crystal  symmetry  case  observed  theory  remark  volume per atom [Å³/atom]
Hf2ZrTiO8  R3m  -  -  r²SCAN+D3(BJ)-ATM  -  10.4
Co3Bi2P2  C2/m  -  -  WC  -  17.1
PdNi3Si4  Pm  -  -  PET-OMat-S (machine-learned potential)  -  12.9
TaSnO4  Cmmm  P = 3 GPa  -  GGA-PBEsol  -  12.0
Cd2Bi2O7  C2/m  -  -  GGA-PBEsol  doubtful: it relaxed to a cell whose proportions differ from the given one's by over 8%  16.5
zinc tin nitride  R3m  -  -  MACE-MPA-0 (machine-learned potential)  -  14.1
GaAlNP  Pmm2  (001) biaxial strain, ε = +0.5%  -  GGA-PBE  -  15.6
gamma-titanium monohydride  P4_2/mmc  (001) biaxial strain, ε = +1.5%  -  PW91  -  10.2
wurtzite manganese monoxide  -  moments aligned ferromagnetically  MnO (P63mc): volume = 13.26 Å³/atom (diffraction)  GGA-PBEsol  -  13.3
B2NP  R3m  -  -  WC  -  8.7
Ta2W3CN4  P-6m2  (11-20) biaxial strain, ε = -1%  -  GGA-PBEsol  -  10.3
InAgO  Cmme  -  -  GGA-PBE  -  20.7
La5AlO9  R3  -  -  GGA-PBE  -  16.1
cubic CsPbCl3  Pm-3m  -0.8% biaxial strain in the (001) plane  unstrained CsPbCl3 (Pm-3m): volume = 35.22 Å³/atom (diffraction)  SevenNet-0 (machine-learned potential)  -  37.4
Si3GeC2  Cc  -2.4% biaxial strain in the (001) plane  -  r²SCAN  -  12.7
HfZrS2TeSe  Pm  (001) biaxial strain, ε = -3.6%  -  CHGNet 0.3.0+D3(BJ) (machine-learned potential)  -  23.5